Task: estimate the HSE result for potassium indium telluride (KInTe) (space group Cmcm, no. 63).
Answer: calculated Eg 0.44 eV

Q: What does r²SCAN give for rubidium barium chloride (RbBaCl3) (space group P4/mbm, no. 127)?
A: The electron effective mass m* is 0.47 m_e.

Task: estimate the r²SCAN result for Ag4Ni4Bi (space group I4/mmm).
Answer: formation energy from the elements 0.31 eV/atom

Q: What does GGA-PBEsol give for strontium palladium lithium arsenide (Sr2PdLiAs2) (space group P-6m2, no. 187)?
A: The volume is 23.0 Å³ per atom.

Q: What does HSE give for lutetium gallium carbide (LuGa3C3) (space group Cc, no. 9)?
A: The calculated minimum direct band gap is 1.075 eV and the hole conductivity effective mass (directional harmonic mean) is 0.896 m_e.

Q: What does PET-OMat-S (machine-learned potential) give for intermetallic MnFe2Ni8 (space group C2/m, no. 12)?
A: The bulk modulus B0 is 174 GPa.

Q: What does GGA-PBEsol give for Ti6Sc2N (space group P-3m1)?
A: The volume is 16.6 Å³ per atom.

Task: estimate the GGA-PBEsol result for intermetallic PuTl3 (space group Pm-3m, no. 221) (+4.5% biaxial (111) strain at constant perpendicular cell length).
Answer: average nearest-neighbour interatomic distance 3.363 Å, minimum first-shell distance around Tl 3.363 Å and longest center-to-vertex distance in the Tl coordination polyhedron 3.462 Å

Task: estimate the GGA-PBEsol result for molybdenum cobalt iridium silicide (MoCo2IrSi5) (space group Cm, no. 8).
Answer: density of states within about 0.2 eV of the Fermi energy 0.339 states/eV per atom

Q: What does r2SCAN-L give for CaCdPH (space group P6_3mc, no. 186) ((0001)-plane biaxial strain: -1%)?
A: The volume is 18.8 Å³ per atom.

Q: What does LDA give for Y3Ru2Pb (space group P4/mmm)?
A: The density of states within about 0.2 eV of the Fermi energy is 0.583 states/eV per atom.

Task: estimate the MACE-MPA-0 (machine-learned potential) result for BaSeP2O8 (space group C2/m, no. 12) ((001)-plane biaxial strain: -1.5%).
Answer: volume 14.3 Å³ per atom

Task: estimate the GGA-PBEsol result for NbVN2 (space group Fdd2).
Answer: volume 9.6 Å³ per atom

Q: What does r²SCAN give for Sn8Si7C (space group R3m, no. 160) (under 2 GPa)?
A: The volumetric strain is -2.822 %.

Task: estimate the PET-OMat-S (machine-learned potential) result for intermetallic Ti5Ni3Pd3Al (space group Imm2, no. 44) (under 3 GPa).
Answer: volume 14.1 Å³ per atom

Q: What does HSE06+D3 give for C18H10Cl2O2S2 (space group P-1, no. 2)?
A: The calculated minimum direct band gap is 2.076 eV.
Experiment gives C18H10Cl2O2S2 (P-1) an optical gap of 2.08 eV (295 K, optical spectroscopy).

Task: estimate the SevenNet-0 (machine-learned potential) result for Pd4CuNiIn6 (space group I4/mmm).
Answer: C44 21.01 GPa, VRH Poisson's ratio 0.460, speed of sound (longitudinal, polycrystalline) 3.596 km s⁻¹, shear sound speed (polycrystalline) 0.979 km s⁻¹ and θD from the mean sound velocity 128.1 K

Task: estimate the r2SCAN+rVV10 result for Cr3Sn (space group Pm-3n) (on the lattice of Mo3Sn).
Answer: density of states within about 0.2 eV of the Fermi energy 1.411 states/eV per atom, spin polarization around the Fermi energy 71.66 % and maximum atom-resolved spin moment 3.278 μB

Task: estimate the SCAN+rVV10 result for alpha-TeO2 (+3% biaxial (001) strain at constant perpendicular cell length).
Answer: electron effective mass m* 0.90 m_e

Task: estimate the rVV10 result for 1T-TiTe2.
Answer: density of states within about 0.2 eV of the Fermi energy 0.525 states/eV per atom and average electron speed at the Fermi level 3.718 10⁵ m/s

Q: What does MACE-MPA-0 (machine-learned potential) give for manganese ruthenium germanide (MnRu4Ge3) (space group I4/mmm, no. 139)?
A: The volume is 13.8 Å³ per atom.

Q: What does HSE06+D3 give for C2Br6Zn (space group P21/c) (at 2 GPa)?
A: The calculated Eg is 3.40 eV.

Q: What does PET-OMAD-S (machine-learned potential) give for ordered K2Cd0.5Zn0.5Sn (space group Cm, no. 8)?
A: The formation energy from the elements is -0.19 eV/atom.

Task: estimate the SCAN result for intermetallic Al3Cu4 (space group I4/mmm, no. 139) (in the Ti3Cu4 lattice).
Answer: density of states within about 0.2 eV of the Fermi energy 0.185 states/eV per atom

Task: estimate the rVV10 result for C6H22Br4N2Sn (space group P-1, no. 2).
Answer: hole conductivity effective mass (directional harmonic mean) 2.234 m_e

Q: What does r²SCAN give for Zr2CoAs2 (space group P63/mmc)?
A: The net magnetic moment μ is 0.18 μ_B/atom.

Task: estimate the r2SCAN+rVV10 result for barium yttrium selenide (BaY2Se3) (space group P-3m1, no. 164) (P-3m1 ordering) (remark: doubtful: it includes the strain energy of another functional's geometry).
Answer: formation energy from the elements -2.13 eV/atom

Q: What does GGA-PBEsol give for lanthanum lutetium aluminum oxide (LaLuAl2O6) (space group P-3m1, no. 164)?
A: The a-axis lattice constant is 3.534 Å, the unit-cell parameter c is 11.38 Å, the density ρ is 6.261 g cm⁻³ and the average nearest-neighbour interatomic distance is 1.941 Å.

Task: estimate the r2SCAN+D3(BJ) result for bismuth indium sulfide (Bi3InS6) (space group R3m, no. 160).
Answer: formation energy from the elements -0.55 eV/atom

Task: estimate the OFR2 result for platinum nickel boride (Pt2Ni3B2) (space group C2/m, no. 12).
Answer: calculated Eg 0.00 eV

Task: estimate the PET-OMat-S (machine-learned potential) result for AlNbRu2Co2 (space group Imm2) (remark: without LO-TO splitting).
Answer: highest Γ-point phonon frequency 357 1/cm

Q: What does LDA give for Mg2Ga2S2Se3 (space group P-3m1, no. 164)?
A: The C33 is 68.11 GPa, the C44 is 16.78 GPa and the VRH Poisson's ratio is 0.277.